Simulation summary

compound	symmetry	case	method	volume per atom [Å3/atom]	experiment
trigonal MoW4CAs4	P3m1, trigonal	-0.75% biaxial strain parallel to (11-20)	GGA-PBE	15	-
monoclinic Ta2SnMnO8	C2/m, monoclinic	+2.4% biaxial strain parallel to (100)	PET-OMat-S (machine-learned potential)	16	-
monoclinic AgW3	P2/m, monoclinic	+1% biaxial strain parallel to (010)	EAM (force field)	17	-
Sb	Pm-3m	-	PBE+SOC	30	volume = 31.55 Å³/atom (diffraction)